DFT results

1. Cd6 S3 Se2 Te1 in No. 156, -0.75% biaxial strain in the (0001) plane: Stillinger-Weber (force field) volume per atom 26.9 Å³ per atom
2. Ni3AgIn6 in P3m1, -3.6% biaxial strain in the (11-20) plane: PET-MAD-S 1.6 (machine-learned potential) volume per atom 17.9 Å³ per atom
3. Ba3Cd2Sb4 in C2/m, -1% uniaxial strain along [010]: DFT-PBE volume per atom 35.9 Å³ per atom; vs experimental value: unstrained Ba3Cd2Sb4 (C2/m): volume = 34.31 Å³/atom (120 K, diffraction)
4. La3 O6 Sc1 in No. 148, -0.5% biaxial strain in the (11-20) plane: PET-OMAD-S (machine-learned potential) volume per atom 16.1 Å³ per atom
5. FePt2Ni in Cmmm, +1% biaxial strain in the (001) plane: EAM (force field) volume per atom 12.8 Å³ per atom
6. C1 Ge1 Si4 Sn2 in No. 8, +0.75% biaxial strain in the (001) plane: TPSS volume per atom 21.4 Å³ per atom
7. sodium ferrite in No. 12: DFT-PBEsol volume per atom 10.4 Å³ per atom; vs experimental value: NaFeO2 (Pna21): volume = 13.60 Å³/atom (diffraction)
8. zirconium disulfide in No. 225: DFT-PBE volume per atom 20.4 Å³ per atom
9. Ag1 Cd1 Mg2 in No. 225, +1% uniaxial strain along [111]: DFT-PBEsol volume per atom 19.0 Å³ per atom
10. Cd4 O8 Si1 Sn1 in No. 216: DFT-PBEsol volume per atom 13.0 Å³ per atom
11. 3C-silver: GFN1-xTB (tight binding) volume per atom 18.9 Å³ per atom; vs experimental value: volume = 16.87 Å³/atom (diffraction)
12. Au1 Pd5 Sn2 in No. 38: optB88-vdW volume per atom 17.1 Å³ per atom